crystal	space group	case	functional	remark	result	measured
YB6	Pm-3m	+2% uniaxial strain along [111]	HSE	-	theoretical band gap 0.00 eV	-
SrYAuSe3	#63	-	HSE	-	theoretical band gap 2.04 eV	-
YIr2Si2	#129	+1.2% uniaxial strain along [001]	GGA-PBEsol	-	electronic density of states near the Fermi level (within about 0.2 eV) 0.517 states/eV per atom; E(ε) − E(0) 1.247 meV/atom; axial stress under uniaxial loading (tensile positive) 2.146 GPa	-
RhNiCuAl2	P3m1	at 3 GPa	BEEF-vdW	-	electronic density of states near the Fermi level (within about 0.2 eV) 0.481 states/eV per atom	-
y-Y2Si2O7	-	+1% biaxial strain in the (001) plane	r²SCAN	-	atomic volume 13.0 Å³ per atom	unstrained Y2Si2O7 (P21/m): volume = 12.79 Å³/atom (diffraction)
Y3Ru2In	#123	+1% uniaxial strain along [100]	HSE	-	electronic density of states near the Fermi level (within about 0.2 eV) 0.411 states/eV per atom; E(ε) − E(0) 0.694 meV/atom; axial stress under uniaxial loading (tensile positive) 1.319 GPa	-
Mg3Y4Ag	P4/mmm	-1% biaxial strain in the (110) plane	PET-OMat-S (machine-learned potential)	-	E(ε) − E(0) 1.582 meV/atom; mean in-plane normal stress in the tension-positive convention -0.976 GPa	-
MgPt2Ni	#123	spins ferromagnetic	GGA-PBEsol	-	electronic density of states near the Fermi level (within about 0.4 eV) 0.941 states/eV per atom; spin polarization near EF -13.37 %; G_VRH 81.41 GPa; E_VRH 212.6 GPa; C11 269.8 GPa; C12 157.4 GPa	-
Sc6AlGaO	#131	-	HSE	-	theoretical band gap 0.00 eV	-
Fe4AuGeC2	#187	-	r²SCAN	-	atomic volume 11.0 Å³ per atom	-
LaAuPb	#186	-	GGA-PBEsol	-	atomic volume 26.3 Å³ per atom	-
CaLaAuGa	#216	-	GGA-PBEsol	-	electronic density of states near the Fermi level (within about 0.4 eV) 0.633 states/eV per atom	-
In2MoWN6	R3	-	r²SCAN+rVV10	-	absorption edge at α = 10 μm⁻¹ 2.187 eV; reflectivity at 589 nm 39.62 %; optical constant n at 589 nm 4.382; imaginary part of the refractive index at 589 nm 0.253; optical constant n at 193 nm 2.141; imaginary part of the refractive index at 193 nm 1.630	-
Sc3In	Pm-3m	-	MACE-MPA-0 (machine-learned potential)	-	bulk modulus B0 57 GPa	-
ZrNbGaC	#156	P3m1 order with 33% unlike pairs	PET-OMat-S (machine-learned potential)	-	formation energy -0.67 eV/atom	-
CaCuCl4	#140	-	AM05	doubtful	formation energy -1.42 eV/atom	-